- WSSe, 2D slab: r2SCAN formation energy -0.5 eV per atom
- CuCa2O2Cl2 (No. 139): TPSS theoretical band gap 0.0 eV [experiment: band gap 2.0 eV (single crystal, 77 K, scanning tunnelling spectroscopy)]
- Zn4SeS3 (P-43m): PBEsol lattice constant a 5.425 Å, density 4.543 g/cm³, mean distance to the nearest neighbour 2.339 Å
- IrPtGe (No. 216): PET-OMat-S (machine-learned potential) volume 16 Å³ per atom
- NbMnLi2O4 (No. 74), biaxially strained by +0.75% in the (010) plane: MACE-MPA-0 (machine-learned potential) energy relative to the unstrained cell 0.684 meV/atom, mean in-plane stress, positive in tension 1.380 GPa
- Li2MnVF10 (P-1): PBE+U lattice constant a 5.637 Å, lattice constant b 5.682 Å, lattice constant c 7.287 Å
- Zr2CaBaO6 (No. 38): RPBE (remark: doubtful: it includes the strain energy of another functional's geometry) formation energy -3.0 eV per atom
- rock-salt ZrN (Fm-3m): WC density of states within about 0.2 eV of the Fermi level 0.329 states/eV per atom, mean Fermi velocity 10.29 10⁵ m/s
- LiAlZr2Se6 (Pmm2), at 2 GPa: MACE-MPA-0 (machine-learned potential) volume 27 Å³ per atom
- NiAs-type CrSb, external pressure of 5 GPa: LDA density of states within about 0.2 eV of the Fermi level 0.709 states/eV per atom, spin polarisation near the Fermi level 23.43 %, largest spin moment on one atom 2.150 μB [experiment: CrSb (P63/mmc) at ambient pressure: ordered moment 2.7 μB (for Cr, 298 K, neutron diffraction)]
- W3S5Se, 2D slab, uniaxial strain εxx = +0.75%, x ∥ shortest lattice vector: GLLB-SC theoretical smallest direct gap 2.299 eV
- AuCu3-type Pt3Y: LDA (remark: doubtful) density of states within about 0.2 eV of the Fermi level 0.646 states/eV per atom, mean Fermi velocity 4.247 10⁵ m/s
- As4SeS (No. 7), external pressure of 3 GPa: r2SCAN+D3(BJ) longest distance from S to its first shell of neighbours 2.179 Å, change in volume -8.716 %
- AuCoCu2P2 (No. 31): PBE density 8.574 g/cm³, mean distance to the nearest neighbour 2.289 Å, lattice constant a 3.540 Å, lattice constant b 7.688 Å, lattice constant c 6.332 Å, mean distance from the Cu site to its first shell of neighbours 3.011 Å
- Al3GaS6 (No. 146), biaxially strained by +1.6% in the (0001) plane: RPBE theoretical band gap 1.9 eV
- AlGaInScO6 (No. 146), biaxially strained by +1.5% in the (0001) plane: PBE lattice constant a 5.295 Å, lattice constant c 13.60 Å, density 5.319 g/cm³, mean distance to the nearest neighbour 1.981 Å, shortest distance from Sc to its first shell of neighbours 2.104 Å, longest distance from Sc to its first shell of neighbours 2.198 Å
- Pd4SnTe5Se5 (No. 156), uniaxial strain ε = -0.75% along [1-100]: r2SCAN+rVV10 mean transverse strain 0.320 %
- Cu3Pd3CoMn (No. 115): r2SCAN net magnetic moment 0.9 μB per atom
- tolbachite (CuCl2) (No. 12): PBE+D4 net magnetic moment 0.3 μB per atom
- VRuO4 (No. 65), biaxially strained by +1.5% in the (001) plane: BLYP density of states within about 0.2 eV of the Fermi level 0.537 states/eV per atom
- Al5Co2Ru3 (No. 10): revPBE (remark: doubtful: it includes the strain energy of another functional's geometry) formation energy -0.6 eV per atom
- Ge2BiGaS5 (No. 156): r2SCAN+rVV10 density of states within about 0.2 eV of the Fermi level 0.182 states/eV per atom
- NiCoSi4 (No. 123): LDA density of states within about 0.2 eV of the Fermi level 0.206 states/eV per atom
- HfTi4C2N3 (R3m), -1% biaxial strain in the (0001) plane: PET-OMat-S (machine-learned potential) energy relative to the unstrained cell 3.355 meV/atom, mean in-plane stress, positive in tension -5.266 GPa
- Ti4CoNi3Si4 (Pm), +2% biaxial strain in the (001) plane, other dimensions held: MACE-MPA-0 (machine-learned potential) energy relative to the unstrained cell 11.74 meV/atom, mean in-plane stress, positive in tension 6.799 GPa
- Ti5ZrN6 (No. 12), biaxially strained by -1% in the (001) plane: PBE volume 10 Å³ per atom
- Ti2ZrHfO8 (No. 82), biaxially strained by +1.5% in the (001) plane, cell otherwise fixed: PBE energy relative to the unstrained cell 7.364 meV/atom, mean in-plane stress, positive in tension 7.461 GPa
- luzonite-type GaIn3As4 (No. 215): PBEsol bulk modulus 58 GPa
- Te (Pm-3m), -3% uniaxial strain along [110]: r2SCAN density of states within about 0.2 eV of the Fermi level 0.554 states/eV per atom, mean Fermi velocity 15.69 10⁵ m/s, uniaxial stress, positive in tension -0.574 GPa
- TaBiPb2O6 (No. 38): LDA formation energy -1.9 eV per atom
- ZrHf2C2N (No. 156): PBE resistivity times mean free path, ρλ (along c) 23.45 10⁻¹⁶ Ω m²
- W5Ge4Si6 (No. 8), biaxially strained by +2% in the (001) plane, cell otherwise fixed: r2SCAN density of states within about 0.4 eV of the Fermi level 0.152 states/eV per atom